gamma-Ni2SiO4 by r2SCAN -> harmonic average of the effective mass of holes over crystal directions 1.354 m_e, maximum site-projected spin moment 1.664 μ_B [experiment: Ni2SiO4 (Pnma): ordered moment 2.08 μB (for Ni, 2 K, neutron powder diffraction)]
In2O3 (space group Cmc21, orthorhombic), biaxially strained by -3% in the (001) plane by r2SCAN (remark: doubtful) -> harmonic average of the effective mass of holes over crystal directions 2.250 m_e
CdZn4SSe4 (space group I-4m2, tetragonal) by PBEsol -> harmonic average of the effective mass of holes over crystal directions 0.234 m_e, Voigt–Reuss–Hill shear modulus 25.49 GPa, Hill Young's modulus EH 67.60 GPa, elastic constant C11 106.0 GPa, elastic constant C12 33.06 GPa
As2S2Se (space group R3m), on the lattice of Sb2S2Se by rev-vdW-DF2 (remark: doubtful: the gap is so narrow that the bands may be inverted) -> harmonic average of the effective mass of holes over crystal directions 0.865 m_e